DFT results

GeAsTe (R-3m)
functional: r2SCAN+D4
theoretical E_gap: 0.00 eV

CoBe3B2 (P6/mmm)
functional: r²SCAN
largest atomic magnetic moment: 0.56 μ_B
μ_0M_s: 0.15 T
magnitude of the spin polarisation P at the Fermi energy: 29 %
energy gain of the FM state over the most stable alternative spin configuration: 9 meV per magnetic atom

rocksalt CoO (Fm-3m), double counting: following, kelvin: 1200
functional: PBEsol+DMFT at 1200 K
magnetic-ion contribution to the states at the poorer edge of the DMFT gap (0 if there is no gap or a wide band sets it): 0.0 %

LiAl(PO4)(OH) (P-1)
functional: DD-r2SCANH
theoretical E_gap: 10.36 eV

PrGa2 (P6/mmm)
functional: PBE
shear modulus μ: 53.8 GPa
modulus of elasticity: 128 GPa

KNbWO6 (Ima2)
functional: HSE06
theoretical smallest direct gap: 4.67 eV

Na2ReBr6 (R-3)
functional: r2SCAN+rVV10
density: 4.63 g/cm^3
decomposition energy (negative if stable): -19 meV/atom
cohesive energy (E_coh): 3.17 eV atom⁻¹

CrTiF5 (C2/m)
functional: PBE
net magnetic moment μ: 0.00 Bohr magnetons per atom
experiment: CrTiF5 (phase not stated): saturation moment per atom 0.243 μB (4.2 K)

Mg2FeTaO6 (R3)
functional: r2SCAN+U
density: 5.98 g/cm^3
decomposition energy (negative if stable): 29 meV/atom

Hf5CuSn3 (P63/mcm)
functional: PBEsol
density: 12.16 g/cm^3
Fermi-level density of states: 0.77 per eV per atom

Na5Bi4Se9 (C2/m)
functional: r²SCAN
E_form: -0.83 eV atom⁻¹

Pt2CuB2 (P63/mmc)
functional: r²SCAN
shear modulus μ: 59 GPa
modulus of elasticity: 163 GPa

perovskite FeTiO3 (Pnma)
functional: r2SCAN+U
mean atomic volume: 10.2 Å³/atom
experiment: FeTiO3 (R-3): volume 10.53 Å³/atom (diffraction)

FrCuNpTe3 (P21/m)
functional: r2SCAN+rVV10
E_form: -0.95 eV atom⁻¹

CaTiF6 (R-3)
functional: r2SCAN+U
net magnetic moment μ: 0.00 Bohr magnetons per atom

CsMnF4 (P-62m)
functional: r2SCAN+U+rVV10
E_form: -2.95 eV atom⁻¹

FeAlO2(OH)2 (Fdd2)
functional: r²SCAN
mean atomic volume: 7.6 Å³/atom

BaLa2CoS5 (I4/mcm)
functional: PBE
density: 4.89 g/cm^3
decomposition energy (negative if stable): 54 meV/atom
cohesive energy (E_coh): 5.17 eV atom⁻¹

Lu2Hf5O13 (P-1)
functional: r2SCANh
E_form: -3.84 eV atom⁻¹

orthorhombic CsPbCl3 (Pnma)
functional: r2SCAN+rVV10
shear modulus μ: 8 GPa
modulus of elasticity: 21 GPa
experiment: CsPbCl3 (cubic perovskite, Pm-3m): shear modulus 5.67 GPa (single crystal, 323 K, isotropic Hill average from single-crystal elastic constants, ultrasonic pulse)

HfTiSe6 (Pm)
functional: r2SCAN+rVV10
density: 6.40 g/cm^3
decomposition energy (negative if stable): 14 meV/atom
cohesive energy (E_coh): 4.54 eV atom⁻¹

KVF6 (Fm-3m)
functional: r²SCAN
E_form: -3.06 eV atom⁻¹

3R-CuAlO2
functional: r2SCAN+U
K0: 188 GPa
experiment: bulk modulus 200 GPa (high-pressure X-ray diffraction)

BaFeON (I212121)
functional: r2SCAN+rVV10
largest altermagnetic band splitting: 0.26 eV
average altermagnetic spin splitting: 0.062 eV
energy of the lowest non-altermagnetic order relative to the lowest altermagnetic order: 44.1 meV per magnetic atom

L12 PdCu3
functional: r²SCAN
density: 9.96 g/cm^3
decomposition energy (negative if stable): -20 meV/atom
cohesive energy (E_coh): 4.04 eV atom⁻¹
Fermi-level density of states: 0.37 per eV per atom

KCo2P2 (I4/mmm), double counting: fixed, kelvin: 600
functional: PBEsol+DMFT at 600 K with a fixed double counting
magnetic-ion contribution to the states at the poorer edge of the DMFT gap (0 if there is no gap or a wide band sets it): 0.0 %

VOF3 (P21/c)
functional: r2SCAN+rVV10
density: 3.25 g/cm^3
decomposition energy (negative if stable): -48 meV/atom
cohesive energy (E_coh): 4.98 eV atom⁻¹
experiment: VOF3 (phase not stated): density 2.459 g/cm³ (293 K, pycnometry)

LaAuO (R-3m)
functional: PBE
E_form: -2.15 eV atom⁻¹

Pt2AuB2 (P63/mmc), NSP calculation
functional: r²SCAN
density: 15.43 g/cm^3
cohesive energy (E_coh): 5.29 eV atom⁻¹
Fermi-level density of states: 0.33 per eV per atom

cristobalite-like BPO4
functional: AFQMC on cohesion (against r2SCAN)
AFQMC correction to the cohesive energy: -0.03 eV atom⁻¹

Ba2ScPaO6 (Fm-3m)
functional: PBE
net magnetic moment μ: 0.00 Bohr magnetons per atom

Sn3Br2Cl4 (Amm2)
functional: optB86b-vdW
density: 4.54 g/cm^3
decomposition energy (negative if stable): 23 meV/atom